{"formula": "ScIn(BO3)2", "sg": "R-3", "xc": "r²SCAN", "theoretical band gap [eV]": 4.83}
{"formula": "Mg2SeS", "sg": "R-3m", "xc": "r2SCANh", "theoretical band gap [eV]": 3.21}
{"formula": "scheelite-type HfGeO4", "xc": "DD-RSH-CAM with spin-orbit coupling", "theoretical band gap [eV]": 7.49}
{"formula": "orthorhombic KNaSe", "sg": "Pnma, orthorhombic", "xc": "HSE", "theoretical band gap [eV]": 3.00}
{"formula": "CdSiP2", "sg": "I-42d", "xc": "HSE", "theoretical band gap [eV]": 1.98, "observed": "band gap 2.2 eV"}
{"formula": "BiInTe", "sg": "P-3m1", "xc": "HSE", "theoretical band gap [eV]": 0.00}
{"formula": "orthorhombic Sr3Zr2O7", "sg": "Cmcm, orthorhombic", "xc": "HSE", "theoretical band gap [eV]": 5.08}
{"formula": "KAg2PS4", "sg": "I-42m", "xc": "HSE", "theoretical band gap [eV]": 2.23, "observed": "band gap 2.92 eV (powder, optical absorption edge)"}
{"formula": "tetragonal Cu2GaBS4", "sg": "I-4, tetragonal", "xc": "an optimally tuned hybrid with spin-orbit coupling", "theoretical band gap [eV]": 3.27}
{"formula": "orthorhombic Hf2ZrSb", "sg": "Cmcm, orthorhombic", "case": "spin polarisation off", "xc": "r²SCAN", "theoretical band gap [eV]": 0.00}
{"formula": "orthorhombic HfVMo", "sg": "Imma, orthorhombic", "xc": "r²SCAN", "theoretical band gap [eV]": 0.00}
{"formula": "monoclinic Tl2CeSe3", "sg": "P21/m, monoclinic", "xc": "HSE", "theoretical band gap [eV]": 1.03}
{"formula": "rhombohedral Bi2Te3", "xc": "HSE", "theoretical band gap [eV]": 1.14, "observed": "band gap 0.15 eV (300 K, optical absorption edge)"}
{"formula": "LaGaTe2", "sg": "P21/m", "xc": "r²SCAN", "theoretical band gap [eV]": 1.31}
{"formula": "rhombohedral LaPt6B2", "sg": "R-3m, rhombohedral", "xc": "r²SCAN", "theoretical band gap [eV]": 0.00}
{"formula": "orthorhombic Rb2PbO3", "sg": "Pnma, orthorhombic", "xc": "HSE", "theoretical band gap [eV]": 2.74}
{"formula": "chalcopyrite CdSnP2", "sg": "I-42d, tetragonal", "xc": "DD-RSH-CAM with spin-orbit coupling", "theoretical band gap [eV]": 1.21, "observed": "band gap 1.17 eV"}
{"formula": "hexagonal YAuS2", "sg": "P63/mmc, hexagonal", "xc": "HSE", "theoretical band gap [eV]": 2.66}
{"formula": "hexagonal Ba4Ta2O9", "sg": "P-6, hexagonal", "xc": "r2SCANh", "theoretical band gap [eV]": 4.89}
{"formula": "monoclinic BaMo3O10", "sg": "P21/c, monoclinic", "xc": "r2SCANh", "theoretical band gap [eV]": 3.60}
{"formula": "monoclinic HgMoO4", "sg": "C2/c, monoclinic", "xc": "an optimally tuned hybrid with spin-orbit coupling", "theoretical band gap [eV]": 3.85}
{"formula": "orthorhombic CsCuZrS3", "sg": "Cmcm, orthorhombic", "xc": "HSE", "theoretical band gap [eV]": 1.52, "observed": "band gap 1.42 eV (diffuse reflectance)"}
{"formula": "orthorhombic K2BeSe2", "sg": "Ibam, orthorhombic", "xc": "DD-r2SCANH with spin-orbit coupling", "theoretical band gap [eV]": 4.74}
{"formula": "AgZn2GaO4", "sg": "I-42m", "xc": "HSE", "theoretical band gap [eV]": 1.65}
{"formula": "SrSi2O5", "sg": "Cmce", "xc": "DD-r2SCANH with spin-orbit coupling", "theoretical band gap [eV]": 8.15}
{"formula": "orthorhombic NaLuGeO4", "sg": "Pnma, orthorhombic", "xc": "r2SCAN0", "theoretical band gap [eV]": 6.72}
{"formula": "tetragonal Na4SnSe4", "sg": "P-421c, tetragonal", "xc": "TASK", "theoretical band gap [eV]": 2.80, "observed": "Na4SnSe4 (tetragonal): band gap 2.17 eV (single crystal)"}
{"formula": "K2Sb4O11", "sg": "C2/m", "xc": "DD-r2SCANH with spin-orbit coupling", "theoretical band gap [eV]": 5.87}
{"formula": "tetragonal Ca2CuAlSe4", "sg": "I-42m, tetragonal", "xc": "HSE", "theoretical band gap [eV]": 2.37}
{"formula": "calcite-type InBO3", "xc": "r2SCAN+rVV10", "theoretical band gap [eV]": 3.63, "observed": "band gap 5.4 eV (powder)"}
{"formula": "orthorhombic SrSe3", "sg": "Aea2, orthorhombic", "xc": "QSGW", "theoretical band gap [eV]": 2.01}
{"formula": "α-KNO3", "sg": "Pnma", "xc": "HSE", "theoretical band gap [eV]": 4.96}